Compound & Space group & Case & Method & Remark & Result & experimental value \\
\hline
thallium telluride Tl$_2$Te$_3$ & C2/c & - & r²SCAN & - & unit cell dimension a 13.45 Å; b 6.629 Å; lattice constant c 8.122 Å; crystal density 7.565 g cm⁻³; mean nearest-neighbour (NN) spacing 3.112 Å; lattice angle β of the conventional cell 106.3 degrees & a = 13.275, b = 6.562, c = 7.918 Å (crystal structure determination, on the paper's own axes); Tl2Te3 (monoclinic, Cc): density 7.988 g/cm³ (X-ray density, X-ray diffraction) \\
intermetallic YCuAl & P31m & Pb on the Al site (Pb$_\text{Al}$), site fraction 1/9 & r²SCAN & - & mean density of states in a window of roughly ±0.4 eV centred on E$_F$ 0.501 states/eV per atom & - \\
KN$_2$O$_2$SF$_5$ & P2$_1$/m & P on the S site (P$_\text{S}$), site fraction 1/4 & LDA & doubtful: it includes the strain energy of another functional's geometry & substitution energy -3.84 eV & - \\
Cs$_3$RbCd$_2$Sn$_2$Te$_8$ & P222 & - & LDA & doubtful: it includes the strain energy of another functional's geometry & ΔE$_f$ -0.65 eV per atom & - \\